| Crystal | Space group | Method | Remark | Formation energy per atom [eV/atom] | expt. |
|---|---|---|---|---|---|
| ZrAs2 | Pnma | MACE-MPA-0 (machine-learned potential) | - | -0.82 | - |
| manganochromite (MnCr2O4) | - | rSCAN | doubtful: it includes the strain energy of another functional's geometry | -2.37 | - |
| ReSSe | P-6m2, no. 187 | PBE+D3(BJ) | - | -0.25 | - |
| HfMoZr2S8 | C2/m | MACE-MPA-0 (machine-learned potential) | - | -1.25 | - |
| CaZn2Si2 | P4/nmm, no. 129 | DFT (PBE) | - | -0.24 | - |
| C15 KBi2 | - | TPSS | - | -0.31 | - |
| In3GaP3Sb | Pm, no. 6 | DFT (PBEsol) | - | -0.14 | - |
| YTaO4 | I-4m2, no. 119 | r2SCAN meta-GGA | doubtful: it includes the strain energy of another functional's geometry | -3.46 | YTaO4 (M' monoclinic, P2/c): formation enthalpy = -2067 kJ/mol, or -3.571 eV/atom (powder, 298 K, oxide melt solution calorimetry with literature oxide enthalpies) |
| Li3Os3PdO8 | R-3m, no. 166 | DFT (PBEsol) | - | -0.92 | - |
| Cd2BVO6 | R3, no. 146 | r2SCAN meta-GGA | doubtful: it includes the strain energy of another functional's geometry | -1.99 | - |
| MnCoSn4 | I422, no. 97 | DFT (PBE) | not the ground state | -0.01 | - |
| Mn3SnC | R-3m | r2SCAN meta-GGA | doubtful: it includes the strain energy of another functional's geometry | -0.07 | - |
| Ba3Fe4As4 | Pmmm | DFT (PBE) | - | -0.31 | - |
| CdHg2Te3 | Cm, no. 8 | r2SCAN meta-GGA | doubtful: it includes the strain energy of another functional's geometry | -0.31 | - |
| LiAg7O4 | C2/m, no. 12 | PBE+D3(BJ) | doubtful: it includes the strain energy of another functional's geometry | -0.23 | - |
| Mg6Zn2CN | P4/mmm, no. 123 | PBE+D3 | doubtful: it includes the strain energy of another functional's geometry | -0.10 | - |